[r2SCAN] Ti2CuGa5 (P4/mmm): cell volume per atom = 14.7 Å³/atom
[r²SCAN+U] NaCaMnV2(PO4)3 (C2/c): bulk modulus K = 115 GPa
[r2SCAN] Li2PtSi (F-43m), (111) surface (remark: on the second side of (111), next to Pt): dissociative adsorption barrier of gas-phase H2 (r2SCAN) = 0.61 eV, H2 dissociation barrier relative to the adsorbed molecule at the r2SCAN level = 0.66 eV, energy of the H2 dissociation transition state with the r2SCAN functional = 0.61 eV, adsorption energy ΔE_ads of H2 dissociated into neighboring fragments, calculated with r2SCAN = -0.06 eV
[r2SCAN] YNiSn3 (112) (I4/mmm), no spin: surface formation energy = 0.81 J m-2
[HSE06] Bi2NiO6 (P42/mnm): cell volume per atom = 12.4 Å³/atom
[HSE06] ZnMoN2 (R3m): theoretical lowest direct bandgap = 2.72 eV, theoretical band gap in the presence of spin-orbit coupling = 1.10 eV
[r2SCAN] La7Pt20B8 (001) (I4/mmm): surface formation energy = 1.28 J m-2
[r²SCAN+rVV10] PbNb2O6 (C2/c): E_form = -2.65 eV/atom
[r2SCAN] Ti19N20 (P-1): cell volume per atom = 9.6 Å³/atom
[r²SCAN+rVV10] Tl2Pb2Te3 (R-3m): theoretical density = 8.12 g/cm^3, E_coh per atom = 3.03 eV/atom
[r2SCAN] BeGaSiN3 (C222): magnetic moment per atom = 0.00 μ_B/atom
[HSE06] Ba3Ca2As3 (P63/mcm): theoretical lowest direct bandgap = 0.55 eV
[r2SCAN] Y2Co3Al9 (Cmcm): E_form = -0.53 eV/atom
[r2SCAN] Hf3Al3N (Fd-3m): degree of elongation of the equilibrium particle shape = 1, flatness of the equilibrium crystal shape = 1, average surface energy of the equilibrium crystal shape = 1.90 J m-2, E_f of a 5 nm nanoparticle = -0.640 eV/atom, Wulff shape sphericity Ψ = 0.98
[r2SCAN] Ba2PbCeO6 (112) (P21/c): surface formation energy = 0.93 J m-2
[RPA on RPBE's orbitals, for r²SCAN's lowest face] Sc2NiAl4Ge2 (I4/mmm): surface energy γ (RPA) = 1.28 J m-2
[r2SCAN] AlB2-type ScZn2: cell volume per atom = 17.1 Å³/atom
[r²SCAN, from the Fermi surface] HfCoRu2Al2 (P-3m1): average unscreened plasma frequency = 3.94 eV
[r2SCAN] Re3MnIr4 (Pmm2): current spin polarisation (positive for majority spin) = 0.00 %, lowest Drude plasma frequency in any crystal direction = 3.11 eV, max. eigenvalue of the ωp tensor = 3.52 eV, resistivity–mean free path product = 14.8 10⁻¹⁶ Ω m², minimum ρλ over the transport axes = 12.8 10⁻¹⁶ Ω m², ρ0λ along the worst transport axis = 17.7 10⁻¹⁶ Ω m²
[r2SCAN] MnRuGa2 (Fm-3m): theoretical density = 8.90 g/cm^3, energy relative to competing phases = 79 meV/atom, E_coh per atom = 4.08 eV/atom, density of states at the Fermi level = 0.46 per eV per atom
[r2SCAN] ScW3B4 (Amm2): theoretical density = 12.44 g/cm^3, energy relative to competing phases = 80 meV/atom, E_coh per atom = 7.09 eV/atom, density of states at the Fermi level = 0.30 per eV per atom
[r2SCAN] NaCoMnO4 (Pmmn): theoretical density = 4.37 g/cm^3, energy relative to competing phases = -20 meV/atom, E_coh per atom = 4.76 eV/atom
[r2SCAN] NbB (I41/amd): shear elastic modulus = 201 GPa, modulus of elasticity = 485 GPa
[r2SCAN] Sr5Pb3F (I4/mcm): magnetic moment per atom = 0.10 μ_B/atom
[RPA on RPBE's orbitals, for r²SCAN's lowest face] B2 ScRu (Pm-3m): surface energy γ (RPA) = 2.19 J m-2
[r²SCAN+D4] trigonal iridium ditelluride (0001): work function = 5.10 eV [expt.: IrTe2 (P-3m1): work function = 5.3 eV (single crystal, (001) face, 298 K, photoemission secondary-electron edge)]
[r2SCAN] MgPd8Sb2 (Immm): cell volume per atom = 16.6 Å³/atom
[r2SCAN] Mn2Co3Ge (010) (Cmmm): surface formation energy = 1.70 J m-2
[r²SCAN+rVV10] CaMgAsI (R-3m): theoretical density = 3.78 g/cm^3, energy relative to competing phases = 5 meV/atom, E_coh per atom = 3.53 eV/atom
[r2SCAN] Hf6NiPd (Pm-3): cell volume per atom = 19.3 Å³/atom
[r2SCAN] titanium disilicide (116) (I41/amd) (remark: on (116), next to Ti): H2 dissociation barrier relative to the adsorbed molecule at the r2SCAN level = 0.43 eV, energy of the H2 dissociation transition state with the r2SCAN functional = -0.02 eV
[r²SCAN+rVV10] In4SnBi2Te (Cm): magnetic moment per atom = 0.00 μ_B/atom